DFT results

compound, space group, case, lab value, theory, volume per atom [Å³/atom]
Te4O9, R-3, -, volume = 13.97 Å³/atom (diffraction), rVV10, 14.5
InAl2PAs2, P3m1, -, -, PBEsol, 23.7
BaLuCuSe3, Cmcm, -, -, SG4, 24.1
Sc4Ga3Si5, Cm, -, -, PET-OMAD-S (machine-learned potential), 16.8
PtPd2Si4, R-3m, at 3 GPa, -, PBEsol, 15.4
Pb2SrHf2O7, I4/mmm, -, -, r²SCAN, 14.8
ordered Mg0.5Zn0.5S, I-42d, -, -, vdW-DF-cx, 21.6
Zr2N2Te, P63/mmc, at p = 15 GPa, -, PBEsol, 15.0